According to PBEsol, Fe3Co4Ga (P4/mmm) has a highest magnetic moment on any atom of 2.76 Bohr magnetons, a saturation magnetization of 1.85 T, a spin polarization ratio at the Fermi energy (absolute value) of 28 % and an energy by which FM order is favored over the best competing order of 121 meV per magnetic atom.

At the r²SCAN+U level, tetragonal MnAs2O4 (P42/mbc) shows a highest magnetic moment on any atom of 4.17 Bohr magnetons, a saturation magnetization of 0.00 T and an energy by which FM order is favored over the best competing order of -52 meV per magnetic atom.

At the r2SCAN level, YCrTeO6 (P-31c) shows a highest magnetic moment on any atom of 2.39 Bohr magnetons, a saturation magnetization of 0.00 T and an energy by which FM order is favored over the best competing order of -8 meV per magnetic atom.

At the r2SCAN level, monoclinic Ir7Co3 (C2/m) shows a highest magnetic moment on any atom of 1.97 Bohr magnetons, a saturation magnetization of 0.00 T, a spin polarization ratio at the Fermi energy (absolute value) of 0.00 % and an energy by which FM order is favored over the best competing order of -44.5 meV per magnetic atom.

At the HSE06 level, Cs2CoF5 (P4/mmm) shows a highest magnetic moment on any atom of 3.18 Bohr magnetons, a saturation magnetization of 0.00 T and an energy by which FM order is favored over the best competing order of -29 meV per magnetic atom.

At the r2SCAN level, Sc2CoP (Amm2) shows a highest magnetic moment on any atom of 1.23 Bohr magnetons, a saturation magnetization of 0.00 T, a spin polarization ratio at the Fermi energy (absolute value) of 0.00 % and an energy by which FM order is favored over the best competing order of -16.3 meV per magnetic atom.

According to r2SCAN, orthorhombic Mn2BaO3 (Immm) has a highest magnetic moment on any atom of 3.92 Bohr magnetons, a saturation magnetization of 0.00 T and an energy by which FM order is favored over the best competing order of -126 meV per magnetic atom. As measured, Mn2BaO3 (Immm) has an ordered moment of 4.7 μB (for Mn, roughly, at 3 K, by neutron diffraction, on a powder).

At the r²SCAN+U level, rutile NiF2 (P42/mnm) shows a highest magnetic moment on any atom of 1.75 Bohr magnetons, a saturation magnetization of 0.00 T and an energy by which FM order is favored over the best competing order of -20 meV per magnetic atom. When NiF2 (P42/mnm) is measured, the ordered moment is 2 μB (tetragonal, for Ni, 23 K).

According to HSE06, TiV3O9 (C2/m) (remark: the magnetic order is undecided) has a highest magnetic moment on any atom of 0.74 Bohr magnetons, a saturation magnetization of 0.07 T and an energy by which FM order is favored over the best competing order of 0.0 meV per magnetic atom.

According to r2SCAN, triclinic V6Cu2O15 (P-1) (remark: the magnetic order is undecided) has a highest magnetic moment on any atom of 0.40 Bohr magnetons, a saturation magnetization of 0.03 T, a spin polarization ratio at the Fermi energy (absolute value) of 17 % and an energy by which FM order is favored over the best competing order of -3 meV per magnetic atom.

According to r2SCAN, orthorhombic CoMn2 (Imma) (remark: the magnetic order is undecided) has a highest magnetic moment on any atom of 3.45 Bohr magnetons, a saturation magnetization of 0.00 T, a spin polarization ratio at the Fermi energy (absolute value) of 0.00 % and an energy by which FM order is favored over the best competing order of -163 meV per magnetic atom.

According to r²SCAN+rVV10, trigonal CrS2 (P-3m1) has a highest magnetic moment on any atom of 2.43 Bohr magnetons, a saturation magnetization of 0.48 T, a spin polarization ratio at the Fermi energy (absolute value) of 70 % and an energy by which FM order is favored over the best competing order of 45 meV per magnetic atom.

According to r²SCAN+U, rhombohedral WMn3O6 (R-3) (remark: the magnetic order is undecided) has a highest magnetic moment on any atom of 4.14 Bohr magnetons, a saturation magnetization of 0.49 T and an energy by which FM order is favored over the best competing order of -13 meV per magnetic atom. Experiment gives WMn3O6 (Ni3TeO6-type, R3) an ordered moment of 4.2 μB (for Mn, 5 K, neutron powder diffraction).

At the r2SCAN level, cubic GaMn3 (Fm-3m) shows a highest magnetic moment on any atom of 3.78 Bohr magnetons, a saturation magnetization of 0.76 T, a spin polarization ratio at the Fermi energy (absolute value) of 2 % and an energy by which FM order is favored over the best competing order of -190 meV per magnetic atom. Measurements on GaMn3 (D0_3, Fm-3m) find a saturation magnetisation of 0.113 T (300 K, sputtered film on V (001)). Measurements on GaMn3 (I4/mmm) find an ordered moment of 3 μB (powder, for Mn, neutron diffraction).

At the r2SCAN level, GdCoGa2 (Cmcm) (remark: the magnetic order is undecided) shows a highest magnetic moment on any atom of 7.13 Bohr magnetons, a saturation magnetization of 1.22 T and a spin polarization ratio at the Fermi energy (absolute value) of 23 %.

According to r2SCAN, tetragonal CrTi4C4 (I4/m) has a highest magnetic moment on any atom of 2.27 Bohr magnetons, a saturation magnetization of 0.00 T, a spin polarization ratio at the Fermi energy (absolute value) of 0.00 % and an energy by which FM order is favored over the best competing order of -31 meV per magnetic atom.

According to r²SCAN+U, K2Cu3Ge5O14 (P-1) has a highest magnetic moment on any atom of 0.71 Bohr magnetons, a saturation magnetization of 0.00 T and an energy by which FM order is favored over the best competing order of -2 meV per magnetic atom.

At the r2SCAN level, tetragonal ScYSi (I4/mmm) shows a highest magnetic moment on any atom of 0.22 Bohr magnetons, a saturation magnetization of 0.14 T, a spin polarization ratio at the Fermi energy (absolute value) of 44 % and an energy by which FM order is favored over the best competing order of 10 meV per magnetic atom.

According to r2SCAN, monoclinic Ni9Mg2O13 (Cm) (remark: the magnetic order is undecided) has a highest magnetic moment on any atom of 1.63 Bohr magnetons, a saturation magnetization of 0.00 T, a spin polarization ratio at the Fermi energy (absolute value) of 56 % and an energy by which FM order is favored over the best competing order of -42 meV per magnetic atom.

According to HSE06, monoclinic TiMnNa2S4 (P2/m) has a highest magnetic moment on any atom of 4.40 Bohr magnetons, a saturation magnetization of 0.00 T and an energy by which FM order is favored over the best competing order of -7 meV per magnetic atom.

At the r2SCAN level, V4AlSn (P4/mmm) shows a highest magnetic moment on any atom of 1.49 Bohr magnetons, a saturation magnetization of 0.00 T and a spin polarization ratio at the Fermi energy (absolute value) of 0.00 %.

According to r²SCAN+U, rhombohedral MnBaF6 (R-3m) (remark: the magnetic order is undecided) has a highest magnetic moment on any atom of 2.50 Bohr magnetons, a saturation magnetization of 0.32 T and an energy by which FM order is favored over the best competing order of 0.0 meV per magnetic atom.

According to r2SCAN, hexagonal OsCo3 (P-6m2) has a highest magnetic moment on any atom of 1.95 Bohr magnetons, a saturation magnetization of 0.00 T, a spin polarization ratio at the Fermi energy (absolute value) of 0.00 % and an energy by which FM order is favored over the best competing order of -16.9 meV per magnetic atom.

According to r2SCAN, orthorhombic CoMnP2 (Pmc21) has a highest magnetic moment on any atom of 1.79 Bohr magnetons, a saturation magnetization of 0.00 T, a spin polarization ratio at the Fermi energy (absolute value) of 0.00 % and an energy by which FM order is favored over the best competing order of -6 meV per magnetic atom.